{"compound": "monoclinic Mo2V2S5Se3", "space_group": "Pm", "system": "Nb_V defect (next to 1 S and 5 Se), 1 of 4 replaced", "method": "rVV10", "substitutional energy [eV]": -0.34}
{"compound": "cubic HfNbCr4", "space_group": "F-43m", "system": "Mn_Cr defect, 1 of 16 replaced", "method": "HSE06", "substitutional energy [eV]": 0.71}
{"compound": "Ru3Co3Ge2Si4", "space_group": "Amm2", "system": "neutral Co-on-Ge antisite, 36-atom cell, from the pure elements", "method": "PBEsol", "formation enthalpy [eV]": -0.05}
{"compound": "TaW2SnS8", "system": "Se_S defect (next to 3 W) in a sheet, 1 of 32 replaced", "method": "HSE06", "remark": "doubtful: the cell isn't fully relaxed", "electronic DOS in a window of about ±0.4 eV centered on the Fermi energy [states/eV per atom]": 0.198}
{"compound": "tetragonal tantalum(III) nitride", "space_group": "I4_1md", "method": "r2SCAN+SOC", "V/N [Å³/atom]": 10.8, "expt.": "TaN (P6/mmm): volume = 11.28 Å³/atom (diffraction)"}
{"compound": "NbRhNi", "space_group": "Amm2", "system": "(100) surface, 9.6 Å film", "method": "PET-OMat-S (machine-learned potential)", "surface formation energy [J/m2]": 2.28}
{"compound": "monoclinic BaInTaO5", "space_group": "C2/c", "system": "(010) slab, 9.7-Å-thick slab", "method": "r²SCAN", "E_vac − E_CBM [eV]": 4.09}
{"compound": "cubic RhPdNiAl", "space_group": "F-43m", "system": "(110) slab, 8.4-Å-thick slab", "method": "HSE12s", "magnetic moment [Bohr magnetons per atom]": 0.41}
{"compound": "orthorhombic Zr3Pt3AlGa2", "space_group": "Amm2", "method": "LDA", "electronic DOS in a window of about ±0.4 eV centered on the Fermi energy [states/eV per atom]": 0.389}
{"compound": "hexagonal Ru3Ge", "space_group": "P6_3/mmc", "method": "HSE06", "elastic tensor component C11 [GPa]": 330.5, "elastic tensor component C12 [GPa]": 299.7, "elastic tensor component C13 [GPa]": 215.3, "elastic tensor component C33 [GPa]": 497.4, "elastic tensor component C44 [GPa]": -7.68}
{"compound": "cubic platinum digermanide", "space_group": "Fm-3m", "system": "(110) slab, 10.6-Å-thick slab", "method": "r²SCAN", "mean distance to the closest neighbouring atom [Å]": 2.552, "slab thickness d between the centres of the outermost atoms [Å]": 8.641, "smallest interatomic separation [Å]": 2.469}
{"compound": "La2ZnVO6", "space_group": "R-3", "system": "(11-20) surface, 11.1 Å film", "method": "PET-OMat-S (machine-learned potential)", "surface formation energy [J/m2]": 0.80}
{"compound": "hexagonal Ru9Ir", "space_group": "P-6m2", "method": "MACE-MPA-0 (machine-learned potential)", "elastic tensor component C44 [GPa]": 185.6, "Hill-averaged Poisson ratio": 0.254}
{"compound": "tetragonal Zn4SeS2Te", "space_group": "I-4", "method": "PBEsol", "bulk modulus K [GPa]": 68}
{"compound": "MoP", "space_group": "P3m1", "system": "Al substituting for Mo, 1 in 18", "method": "r²SCAN", "electronic DOS in a window of about ±0.4 eV centered on the Fermi energy [states/eV per atom]": 0.381}
{"compound": "monoclinic La6CuSe5", "space_group": "C2/m", "system": "neutral V_Se defect (site 3 of 3), 36-atom cell, μi = μi(pure element)", "method": "r²SCAN", "formation enthalpy [eV]": 5.14}
{"compound": "trigonal BeCdSSe", "space_group": "P3m1", "method": "PBEsol", "mh* (harmonic average over directions) [m_e]": 0.356, "Hill shear modulus [GPa]": 25.47, "modulus of elasticity (Hill average) [GPa]": 67.32, "elastic tensor component C11 [GPa]": 84.11, "elastic tensor component C12 [GPa]": 43.44}
{"compound": "monoclinic Ta2NbCoWMo4", "space_group": "Cm", "method": "MACE-MPA-0 (machine-learned potential)", "bulk modulus K [GPa]": 261}
{"compound": "monoclinic MgZn7O8", "space_group": "C2/m", "method": "HSE12s", "calculated largest gap near EF [eV]": 3.477, "calculated gap between the highest occupied and lowest unoccupied levels [eV]": 3.477}
{"compound": "Y3AlN4", "space_group": "Pm-3m", "method": "PBEsol", "E_form [eV atom⁻¹]": -1.46}
{"compound": "rhombohedral magnesium diiodide", "space_group": "R-3m", "method": "HSE06+D3", "unit cell dimension a [Å]": 4.154, "cell length c [Å]": 42.57, "crystallographic density Dx [g/cm^3]": 4.355, "mean distance to the closest neighbouring atom [Å]": 2.915, "average interlayer spacing [Å]": 7.095, "expt.": "MgI2 (hexagonal, P-3m1): density = 4.43 g/cm³"}
{"compound": "Au4Ag5", "space_group": "I4/mmm", "method": "PBEsol", "E_form [eV atom⁻¹]": -0.05}
{"compound": "tetragonal In2Ga3P5", "space_group": "I-4m2", "system": "neutral V_P defect (next to 4 Ga), 30-site supercell", "method": "PBEsol", "calculated largest gap near EF [eV]": 0.637, "calculated gap between the highest occupied and lowest unoccupied levels [eV]": 0.000, "expt.": "Ga0.6In0.4P (alloy, F-43m): band gap = 1.85 eV (approximate, 30-35 nm film made by In ion implantation into GaP(111) and annealing)"}
{"compound": "orthorhombic PtNiCu3", "space_group": "Imm2", "system": "(010) slab, 5.3-Å-thick slab", "method": "PBEsol", "magnetic moment [Bohr magnetons per atom]": 0.10}
{"compound": "Pt4Ni3Pd3Cu2", "space_group": "I4/mmm", "method": "PBEsol", "bulk modulus K [GPa]": 223}
{"compound": "tetragonal SrZn2AlSi", "space_group": "I4mm", "system": "(100) slab, 10.6-Å-thick slab", "method": "SG4", "electronic DOS in a window of about ±0.2 eV centered on the Fermi energy [states/eV per atom]": 0.305}
{"compound": "tetragonal PtAl2In2Ga", "space_group": "P-4m2", "method": "PBEsol", "electronic DOS in a window of about ±0.4 eV centered on the Fermi energy [states/eV per atom]": 0.304, "Hill shear modulus [GPa]": 24.03, "modulus of elasticity (Hill average) [GPa]": 65.54, "energy of mixing ΔE_mix (reference states: PtAl4Ga and PtIn4Ga, both in space group P4/mmm) [meV per atom]": 61.75, "Hill-averaged Poisson ratio": 0.364, "longitudinal wave velocity of the polycrystalline aggregate [km/s]": 3.867}
{"compound": "FeB", "space_group": "Cmcm", "method": "OFR2", "electronic DOS in a window of about ±0.4 eV centered on the Fermi energy [states/eV per atom]": 0.701, "degree of spin polarisation around EF [%]": -46.18, "maximum atom-resolved spin moment [μB]": 1.346, "expt.": "FeB (Pnma): ordered moment = 1.1 μB (for Fe, 4 K, magnetisation)"}
{"compound": "Y2AuSi2", "system": "(100)-oriented film, around 10 Å in thickness, indices relative to the ordered structure's axes", "method": "MS0", "electronic DOS in a window of about ±0.2 eV centered on the Fermi energy [states/eV per atom]": 0.440}
{"compound": "tetragonal LaY5Al4", "space_group": "P4/mmm", "system": "(101) slab, 10.5-Å-thick slab", "method": "PBEsol", "surface formation energy [J/m2]": 1.33}
{"compound": "cubic Mg3CdSe4", "space_group": "P-43m", "system": "Cu_Cd defect, 1 of 8 replaced", "method": "r²SCAN", "substitutional energy [eV]": 2.13}
{"compound": "kyanite (Al2SiO5)", "system": "In_Al defect (site 2 of 4), 1 of 8 replaced", "method": "HSE06", "calculated largest gap near EF [eV]": 6.860, "calculated gap between the highest occupied and lowest unoccupied levels [eV]": 6.860, "expt.": "undoped Al2SiO5 (kyanite, P-1): band gap = 9.4 eV (300 K, normal-incidence specular reflectance)"}